{"compound": "GaB2P3", "space_group": "I-4m2", "method": "PBEsol", "remark": "without LO-TO splitting", "highest Γ-point phonon frequency [cm-1]": 732}
{"compound": "BaSrIrO4", "space_group": "I4mm, no. 107", "method": "LAK", "remark": "doubtful: it includes the strain energy of another functional's geometry", "formation energy from the elements [eV per atom]": -2.18}
{"compound": "MgCd2Zn3O6", "space_group": "R3, no. 146", "method": "PBE", "V/N [Å3/atom]": 13.8}
{"compound": "Sn2SeS3", "space_group": "R-3m", "method": "SevenNet-l3i5 (machine-learned potential)", "K0 [GPa]": 33}
{"compound": "rock-salt titanium(IV) carbide", "space_group": "Fm-3m, no. 225", "system": "at 5 GPa", "method": "AM05", "V/N [Å3/atom]": 9.7, "experiment": "TiC (Fm-3m) at ambient pressure: volume 10.13 Å³/atom (diffraction)"}
{"compound": "YScGaN3", "space_group": "P3m1", "system": "-1% uniaxial strain along [11-20]", "method": "revPBE", "remark": "doubtful", "electron effective mass m* [m0]": 0.34}
{"compound": "Mn5FeSn2", "space_group": "Amm2", "system": "at 10 GPa", "method": "PBE", "density of states within about 0.2 eV of the Fermi energy [states/eV per atom]": 0.710, "spin polarization near EF [%]": 19.92, "largest local magnetic moment (spin contribution) [μB]": 1.605}
{"compound": "WMo3SeTe7", "space_group": "Pm", "method": "LDA", "remark": "doubtful: it includes the strain energy of another functional's geometry", "formation energy from the elements [eV per atom]": -0.26}